BaSrZr2O6 (space group Pmm2), +2.4% uniaxial strain along [001], other dimensions held
functional: DFT-LDA
mean electron mass: 0.59 electron masses

W2Re (space group Fmmm), -1% biaxial strain in the (001) plane
functional: SevenNet-l3i5 (machine-learned potential)
volume: 15.7 Å³ per atom

FeGaO4Zn (space group Imma)
functional: PBE+U
lattice constant a: 6.007 Å
lattice constant b: 6.009 Å
lattice constant c: 8.520 Å

AgCu (space group P4/mmm), [001] axis strained uniaxially by +1.5%
functional: DFT (r2SCAN)
density of states within about 0.2 eV of the Fermi level: 0.274 states/eV per atom
mean Fermi velocity: 10.47 10⁵ m/s

CsLaO6Zr2 (space group Amm2)
functional: DFT (PBE)
remark: doubtful
mean electron mass: 0.80 electron masses

ordered GaSe0.5S0.5 (space group P-6m2)
functional: PET-OMat-S+D3(BJ) (machine-learned potential)
volume: 23.0 Å³ per atom

InO7ScSi2 (space group C2), [010] axis strained uniaxially by +2%
functional: DFT (PBE)
lattice constant a: 6.624 Å
lattice constant b: 8.846 Å
lattice constant c: 4.714 Å
density: 4.050 g/cm³
mean distance to the nearest neighbour: 1.733 Å
shortest distance from Si to its first shell of neighbours: 1.625 Å

In2NiPdSn4 (space group P-3m1)
functional: DFT (r2SCAN)
density of states within about 0.2 eV of the Fermi level: 0.391 states/eV per atom

Cs2Mn4O9 (space group I-42d)
functional: PBE+U
largest spin moment on one atom: 3.050 μB

bismuth triselenide (Bi2Se3) (space group Pnma), (010)-plane biaxial strain: -1.6%
functional: MACE-MPA-0+D3(BJ) (machine-learned potential)
volume: 27.4 Å³ per atom
experimental value: unstrained Bi2Se3 (Pnma): volume 28.11 Å³/atom (diffraction)

ordered Si0.5Ge0.125Sn0.375 (space group Cmm2)
functional: DFT (r2SCAN)
calculated band gap: 0.00 eV

MgZnO2 (space group I41/amd), -0.5% uniaxial strain along [100]
functional: DFT (PBEsol)
lowest optical phonon at the zone centre (negative if imaginary): 156.8 cm⁻¹
mean electronic relative permittivity: 4.188
long-wavelength refractive index (mean over directions): 2.046

AsF5Mg4 (space group P31m)
functional: DFT (PBEsol)
remark: doubtful: the cell's symmetry or starting geometry may have kept it from a lower structure
density: 2.772 g/cm³
mean distance to the nearest neighbour: 2.102 Å
lattice constant a: 6.376 Å
lattice constant c: 4.545 Å
mean distance from the F site to its 3 nearest neighbours: 2.148 Å

CSiTaTi (space group R3m), external pressure of 6 GPa
functional: DFT (PBE)
volume: 13.2 Å³ per atom

CaAl2Si2-type As2BaMg2 (space group P-3m1)
functional: MACE-MPA-0 (machine-learned potential)
bulk modulus: 51 GPa

ilmenite-type lithium metaarsenate (space group R-3), (0001)-plane biaxial strain: +0.8%
functional: DFT (PBEsol)
static permittivity: 10.8